[r2SCAN meta-GGA] Ba2RhPd3Ge4 (space group P-4m2): volume = 21.0 Å³/atom
[r2SCAN meta-GGA] Ag2Au3Zn2 (space group Immm): volume = 16.7 Å³/atom
[r2SCAN meta-GGA] K₂MoO₂(P₂O₇) (space group C2/c): volume = 15.1 Å³/atom; vs lab value: volume 15.22 Å³/atom (293 K, diffraction)
[r2SCAN meta-GGA] Ag₄Zn₂Ga₅ (space group C2/m): volume = 16.7 Å³/atom
[r2SCAN meta-GGA] SrMgAgGa₂ (space group Imm2): volume = 22.5 Å³/atom
[r2SCAN meta-GGA] Cu₂PdSi (space group I-4m2): volume = 12.5 Å³/atom
[r2SCAN+rVV10] Al₂SnSe₄ (space group Cccm): volume = 25.4 Å³/atom
[r2SCAN+rVV10] LaY₄Se₆ (space group Cmcm): volume = 25.4 Å³/atom